Q: What does r²SCAN+D3(BJ) give for TaW₃S₇Te in No. 8?
A: The volume is 19.2 Å^3/atom.

Task: estimate the MS2 result for Rb₂Y₂S₃O in No. 6.
Answer: ΔHf -2.19 eV/atom

Task: estimate the GGA-PBEsol result for NaInI₂O₆ in No. 7 (biaxially strained by +0.75% in the (001) plane) (remark: doubtful).
Answer: electron band mass 0.89 m_e

Task: estimate the HSEsol result for Cu₂InGaSe₄ in No. 82.
Answer: calculated minimum direct band gap 0.999 eV

Q: What does optB88-vdW give for ordered InTe₀.₅Se₀.₅ in No. 160?
A: The C44 is 12.02 GPa.

Q: What does rev-vdW-DF2 give for Ge4SSe2Te in Pm?
A: The a-axis length is 4.463 Å, the lattice parameter b is 3.920 Å, the unit-cell edge length c is 11.10 Å, the ρ is 5.199 g/cm^3, the average nearest-neighbor distance is 2.556 Å and the interaxial angle β in the conventional cell is 90.44 degrees.

Task: estimate the rigid-ion Morse (force field) result for strontium titanium trioxide in No. 99 (P = 3 GPa).
Answer: volume 11.9 Å^3/atom
Experiment gives SrTiO3 (Pm-3m) at ambient pressure a volume of 11.91 Å³/atom (diffraction).

Q: What does HSE give for cobaltous iodide in No. 164 (remark: doubtful: the run may have ended in a false, metastable or unconverged electronic or spin state)?
A: The maximum local spin moment is 1.370 Bohr magnetons.

Q: What does GGA-PBEsol give for nickel in No. 139?
A: The ρ is 9.306 g/cm^3, the average nearest-neighbor distance is 2.398 Å, the a-axis length is 2.891 Å, the unit-cell edge length c is 2.507 Å and the average Ni-site bond length (10 nearest neighbors) is 2.420 Å.
In the lab, Ni (fcc, Fm-3m) shows a density of 8.91 g/cm³ (298 K).

Task: estimate the r²SCAN result for LuAg in Pm-3m.
Answer: C44 41.89 GPa, Poisson's ratio (Hill) 0.323, aggregate compressional wave velocity VP 3.456 km s⁻¹, vt (polycrystal) 1.767 km s⁻¹ and Debye temperature derived from elastic moduli 210.4 K

Q: What does GGA-PBEsol give for Ti₅C₂N₃ in No. 12 (biaxially strained by +0.5% in the (001) plane)?
A: The D(E) averaged from about 0.2 eV below to about 0.2 eV above EF is 0.341 states/eV per atom, the energy difference ΔE with respect to the unstrained lattice is 0.733 meV atom⁻¹ and the average in-plane normal stress (+ tensile, − compressive) is 3.208 GPa.

Task: estimate the GGA-PBE result for W3Mo in P2/m.
Answer: volume 16.1 Å^3/atom

Task: estimate the GGA-PBEsol result for a two-dimensional (2D) nanosheet of Ti₂ZrSe₆.
Answer: ΔHf -1.16 eV/atom

Task: estimate the AM05 result for O3-NaScO₂.
Answer: calculated bandgap 4.05 eV

Q: What does GGA-PBE give for fluorite-type PtGa₂?
A: The lowest q = 0 optical phonon frequency ν_opt (minus sign if imaginary) is 153.8 cm^-1.

Task: estimate the PET-OMat-S (machine-learned potential) result for Ti in Im-3m (remark: doubtful: the cell is unstable against strain in DFT).
Answer: VRH shear modulus G 13.35 GPa, isotropic Young's modulus in the Voigt–Reuss–Hill (VRH) scheme 38.23 GPa and Poisson's ratio (Hill) 0.432
In experiments on it, the shear modulus is 15.3 GPa (β (bcc), 1273 K, average computed from measured single-crystal constants). In experiments on Ti (hcp, P63/mmc), the Young's modulus is 116 GPa (293 K) and the Poisson's ratio is 0.33.

Task: estimate the LAK result for ZrTa2C3 in P-3m1.
Answer: D(E) averaged from about 0.2 eV below to about 0.2 eV above EF 0.262 states/eV per atom

Q: What does GGA-PBE give for In3SbAs2 in P3m1?
A: The volume is 31.9 Å^3/atom.

Q: What does r²SCAN give for Ti₃Mo₅N₈ in No. 25 (ε = +3% along [001], all other strain components zero)?
A: The average nearest-neighbor distance is 2.161 Å, the distance from titanium to the closest atom in its first coordination shell is 2.163 Å and the longest Ti–neighbour distance in the first coordination sphere is 2.240 Å.

Task: estimate the GGA-PBE result for Ag₃Cd in No. 58 (biaxially strained by +1% in the (100) plane, cell otherwise fixed).
Answer: calculated bandgap 0.00 eV

Task: estimate the AM05 result for ordered Ga₀.₅Al₀.₅As in No. 8.
Answer: ΔHf -0.36 eV/atom

Q: What does MS2 give for RuNi₂Ga in No. 225 (remark: doubtful)?
A: The volume is 12.0 Å^3/atom.

Q: What does CHGNet 0.3.0 (machine-learned potential) give for a sheet of Hf2ZrS2Se4 (remark: without LO-TO splitting)?
A: The highest phonon wavenumber at q = 0 (without LO–TO splitting) is 260 cm^-1.

Task: estimate the PET-MAD-S 1.6 (machine-learned potential) result for CdSiMoO₆ in No. 149.
Answer: volume 11.2 Å^3/atom

Task: estimate the PBE0 result for Zn2SeTe in P-4m2.
Answer: calculated minimum direct band gap 2.644 eV
Experiment gives ZnSe0.5Te0.5 (alloy, F-43m) a band gap of 2.12 eV.

Task: estimate the GGA-PBEsol result for NiAs-type SnCu in P63/mmc (+1% uniaxial strain along [0001]).
Answer: calculated bandgap 0.00 eV

Task: estimate the WC result for PbAs₂O₆ in No. 162 (P = 10 GPa).
Answer: calculated minimum direct band gap 2.662 eV

Task: estimate the WC result for Na₂MnCl₄ in No. 55.
Answer: maximum local spin moment 4.351 Bohr magnetons

Task: estimate the r²SCAN+D3(BJ) result for elemental selenium in No. 152 (ε = +1.5% along [0001], all other strain components zero) (remark: doubtful: it relaxed to a cell whose proportions differ from the given one's by over 8%).
Answer: directional harmonic mean hole mass ⟨1/mh*⟩⁻¹ 0.407 m_e, energy difference ΔE with respect to the unstrained lattice 1.686 meV atom⁻¹ and axial stress under uniaxial loading (tensile positive) 1.321 GPa
In experiments on unstrained Se (trigonal, P3121), the hole mass is 1.4 m_e (density-of-states).

Task: estimate the LDA result for dicesium telluride in No. 194.
Answer: volume 42.8 Å^3/atom

Task: estimate the rev-vdW-DF2 result for PbGeAs₂ in No. 160.
Answer: ΔHf 0.14 eV/atom

Q: What does r²SCAN give for a two-dimensional (2D) nanosheet of molybdic anhydride?
A: The conduction band minimum below the vacuum level is 6.69 eV.